Simulation summary

Crystal	Space group	Case	Functional	Result	expt.
tetragonal Bi2O2Se (bismuth oxyselenide)	I4/mmm	-	DFT-PBEsol	volume per atom 18.2 Å3/atom	volume 18.49 Å³/atom (diffraction)
monoclinic SnGeSi2O8	Pm	-	SevenNet-0 (machine-learned potential)	Voigt–Reuss–Hill shear modulus 131.8 GPa; aggregate Young's modulus Y (VRH) 335.3 GPa; max. Γ phonon freq. (computed cell) 861.1 cm-1; SnSiO4–GeSiO4 mixing energy (Pmn21 endmembers as reference) 12.32 meV/atom; νH 0.272; isotropic aggregate VP 8.790 km s⁻¹	-
trigonal TaTiLaO6	P312	-	MACE-MPA-0 (machine-learned potential)	E_f -3.38 eV per atom	-
In2Sr	-	slab cut parallel to the (10-10) plane, ≈9-Å-thick layer	WC	E_vac − EF 4.25 eV	-
orthorhombic SnSi2Ge3	Imm2	(010) slab, H-terminated 6.1 Å slab	DFT-r2SCAN	calculated minimum direct band gap 1.317 eV	-
monoclinic Mo3W2S3Se7	Cm	neutral tungsten monovacancy (next to 3 S and 3 Se), supercell of 30 atoms	DFT-PBEsol	calculated HOMO-LUMO energy gap ΔEHL 0.041 eV	-
rhombohedral bismuth triiodide	R-3	two-dimensional structure, 1-layer slab	PET-OMAD-S+D3(BJ) (machine-learned potential)	E_f -0.70 eV per atom	-
monoclinic AgYCaGe	C2/m	(100) slab, 16.6 Å thin film	rev-vdW-DF2	E_vac − EF 3.04 eV	-